First-principles data

ZrTe in P-6m2 by PBEsol => cell volume per atom 23.3 Å³ per atom [measured: volume 23.68 Å³/atom (diffraction)]
hexagonal Be (beryllium) in P6$_3$/mmc, (10-10) plane strained biaxially by -0.75% by PBEsol => density of electronic states g(E) within roughly 0.2 eV on either side of the Fermi level 0.060 states/eV per atom, direction-averaged ω$_p$ 5.751 eV, bulk resistivity × MFP, directional mean 18.89 10⁻¹⁶ Ω m², energy difference ΔE with respect to the unstrained lattice 0.978 meV atom⁻¹, average in-plane stress (tensile positive) -2.677 GPa
rhombohedral CsO$_3$Br in R3m by PBEsol => calculated E$_g$ 3.87 eV
tetragonal Hf$_2$CN in P4/mmm by r²SCAN => cell volume per atom 12.0 Å³ per atom